compound & symmetry & case & experiment & functional & remark & result \\
\hline
NaV$_3$O$_7$ & C2 & - & - & r²SCAN+U & - & volume 12.6 Å³/atom \\
silver carbonate & P2$_1$/m & (1 1 -1)-oriented surface & - & r²SCAN & - & surface energy 0.33 J/m2 \\
lithium diphosphate & P-1 & - & - & r²SCAN & - & formation energy -2.54 eV/atom \\
Sb$_2$Te$_2$S & R-3m & - & - & HSE06+D3 & - & calculated band gap 0.14 eV \\
Na3In2Sb3 & Cmcm & - & - & r²SCAN+rVV10 & - & density 4.61 g/cm³; energy above competing phases 49 meV/atom; cohesive energy 2.52 eV/atom; states at Fermi level 0.02 per eV per atom \\
alpha-NaFeO2-type SrHfN2 & R-3m & - & - & DD-r²SCANH with spin-orbit coupling & - & calculated band gap 1.25 eV \\
AgIn & Pm-3m & - & - & r²SCAN & - & density 8.91 g/cm³; energy above competing phases 109 meV/atom; cohesive energy 2.58 eV/atom; states at Fermi level 0.36 per eV per atom \\
LaCuSb$_2$ & P4/nmm & (1 0 2)-oriented surface & - & r²SCAN+rVV10 & - & surface energy 0.93 J/m2 \\
Pt$_{15}$HfSe$_{16}$ & Fmm2 & - & - & r²SCAN & - & calculated band gap 0.00 eV \\
Hf$_{36}$Sn$_{18}$SbP$_{17}$ & P-3m1 & - & - & r²SCAN & - & magnetic moment 0.00 μB/atom \\
SrAg$_2$SiS$_4$ & I222 & - & SrAg2SiS4 (tetragonal Ag2BaGeS4 type, I-42m): band gap = 2.08 eV (powder, diffuse reflectance) & HSE06 & - & calculated least direct gap 2.09 eV; calculated band gap with spin-orbit coupling 1.69 eV \\
KLiBi2S4 & Cmcm & - & - & G0W0@r²SCAN & - & calculated band gap by G0W0 1.66 eV \\
ZnBeSe2 & I-42d & (110) surface & - & RPBE & on (110), nearest to Se and Zn & barrier to splitting gaseous H2 in RPBE 1.17 eV; transition-state energy for splitting H2 in RPBE 1.17 eV; energy of H2's fragments side by side in RPBE 1.04 eV \\
ReAl$_{15}$C$_8$ & P3m1 & - & - & HSE06 & - & calculated band gap 0.00 eV \\
Ruddlesden-Popper strontium orthotitanate & I4/mmm & (0 0 1)-oriented surface & - & r²SCAN & - & adsorption energy of whole H2 in r2SCAN -0.09 eV \\
zinc aluminate spinel & - & (1 0 0)-oriented surface & - & r²SCAN & - & surface energy 1.71 J/m2 \\